Calculated properties

Within HSE06+D3(BJ), Ta₂PdS₆ [C2/m] is found to have an average volume per atom of 18.2 A^3/atom. Experimentally, it has a volume of 19.25 Å³/atom (diffraction). TaV₅C₆(010) [C2/m] (4.4 Å film) was studied in DFT (PBEsol), where its surface formation energy equals 3.50 J/m². Within DFT-LDA, RbK2Cl3 [Immm] (remark: doubtful: it includes the strain energy of another functional's geometry) is found to have an enthalpy of formation of -2.11 eV atom⁻¹. The point defect Bi_Hf in a sheet of HfZr₂S₆ (1 in 4) was studied in r2SCAN meta-GGA, where its electron work function equals 6.89 eV.